| formula | symmetry | case | functional | volume [Å³/atom] | measured |
|---|---|---|---|---|---|
| Re3SnS6Se2 | P3m1 | - | HSE06+D3(BJ) | 18.7 | - |
| Ti3MoSi2 | Fmm2 | uniaxial strain ε = +2% along [010] | MACE-MPA-0 (machine-learned potential) | 15.1 | - |
| NaF2H | P63/mmc | - | PET-MAD-S 1.6 (machine-learned potential) | 11.6 | NaF2H (R-3m): volume 11.98 Å³/atom (diffraction) |
| β-MoGe2 | I4/mmm | uniaxial strain ε = +1.6% along [001] | SevenNet-0 (machine-learned potential) | 15.5 | unstrained MoGe2 (Pnma): volume 15.65 Å³/atom (diffraction) |
| rutile GeO2 | P4_2/mnm | uniaxial strain ε = +2% along [110] | LDA | 9.3 | unstrained GeO2 (P42/mnm): volume 9.22 Å³/atom (diffraction) |
| In5As2Sb3 | Imm2 | - | PET-OMat-S (machine-learned potential) | 33.7 | - |
| In2BP3 | I-4m2 | +3% uniaxial strain along [001] | PBEsol | 20.2 | - |
| SrIr3Ga2 | P6/mmm | - | PET-OMat-S (machine-learned potential) | 18.1 | - |